Crystal	Symmetry	System	observed	Method	Remark	Magnetic moment [μB per atom]
B2 MnPd	Pm-3m	-2% biaxial strain in the (110) plane	-	mBEEF	not the ground state	2.31
Co₂MnSn	Fm3̄m	-	saturation moment per atom = 1.27 μB (saturation magnetisation)	r2SCAN+SOC	-	1.30
L10 NiPt	-	-	Ni0.5Pt0.5 (alloy, Fm-3m): saturation moment per atom = 0.22 μB (average moment per atom)	PBEsol	-	0.51
Au₂Mn	C2/m	-	Au2Mn (I4/mmm): saturation moment per atom = 1.16 μB (in a saturating field, field-induced ferromagnetic state, above 20 kOe)	HISS	-	1.49
FeCu₄S₄	I4̄2m	+2% uniaxial strain parallel to [001]	-	PBEsol	-	0.44
MnZn₃Te₄	P4̄2m	(110)-plane biaxial strain: +0.8%	-	PBEsol	-	0.00
LaGd₂Pb₉	P3̄m1	-	-	HSE06	-	1.21
Cu6SiO8	F-43m	-	-	PBEsol	-	0.33
CaMnCl₆	C2	-	-	r2SCAN+rVV10	-	0.38
OsHCl₆	C2/m	at p = 2 GPa	-	PBEsol	-	0.00
SnFe₃Ge₂	P6/mmm	-0.5% uniaxial strain parallel to [112̄0]	-	PBEsol	-	0.56
RhO₂F₆	P1̄	-	-	PBEsol+SOC	-	0.11